Within rSCAN, marcasite-type ruthenium diarsenide is found to have a mean atomic volume of 16.9 Å³/atom. In the lab, RuAs2 (Pnnm) shows a volume of 16.61 Å³/atom (diffraction).